DFT results

## (11-20)-oriented GaInSb2 surface in P3m1, 6.7 Å slab
PBE results
remark: doubtful: it includes the strain energy of another functional's geometry
specific surface energy: 0.3 J/m2

## Ta5NbC6 in C2/m, (100) surface, 9.4 Å film
PBEsol results
specific surface energy: 3.6 J/m2

## GeHfSn4N8 in Pm
HSE06 results
theoretical E_gap: 1.5 eV

## Na3Li3Cl4I2 in P2/m, (110) surface, 3.5 Å film
PBE results
CBM depth below vacuum: 2.1 eV

## PbSnTa6 in Pm-3, indium incorporated on the lead sublattice, substitution level 1/4
PET-MAD-S 1.6 (machine-learned potential) results
energy of substitution: -0.6 eV

## Al6Co, (100) thin film, film thickness ~9 Å, {310}-oriented with respect to the parent cubic axes
PBE results
cell length a: 3.910 angstrom
cell length b: 6.172 angstrom
avg. NN distance r_NN: 2.483 angstrom
thickness between the outermost atoms: 7.610 angstrom

## (11-20)-oriented AlGaN2 surface in P3m1, 6.3 Å slab
LDA results
CBM depth below vacuum: 4.0 eV

## CuAgLa2Si2 in P-6m2
PBEsol results
cell length a: 4.249 angstrom
c-axis lattice parameter: 8.376 angstrom

## HfTi2N3 in I4/mmm, neutral Ti-on-Hf antisite, 30-atom cell
r2SCAN results
mean density of states in a window of roughly ±0.4 eV centred on E_F: 0.394 states/eV per atom

## KMnP in P4/nmm
SevenNet-0 (machine-learned potential) results
remark: not the ground state
average volume per atom: 26 Å3/atom
observed: volume 23.36 Å³/atom (diffraction)

## AlSc3N4 in P-43m
r2SCAN results
cell length a: 4.756 angstrom

## LiC in Immm, neutral Li interstitial, 32-atom cell
PW91 results
theoretical width of the largest electronic gap close to E_F: 3.217 eV
theoretical E_gap (HOMO-LUMO): 0.000 eV

## lithium bismuthate in R-3, neutral bismuth vacancy, 40-atom supercell, elemental reference states
PET-OMat-S (machine-learned potential) results
defect formation energy: 9.2 eV

## RuCo2NiSi8 in P4/mmm, Zn substituting for Co, 1 in 4
PBEsol results
c-axis lattice parameter: 5.459 angstrom
average distance from the impurity site to the 8 nearest atoms: 2.480 angstrom
atomic volume change ΔΩ/Ω_0: 3.064 %

## (001)-oriented Ni4Co surface in C2/m, 15.7 Å slab
WC results
magnetic moment: 0.9 μB/atom

## (010)-oriented Cu2ClI surface in Pmc21, 14.0 Å slab
PBE results
avg. NN distance r_NN: 2.399 angstrom
separation of the film's two opposite outermost atomic planes: 11.99 angstrom
closest atom–atom distance: 2.285 angstrom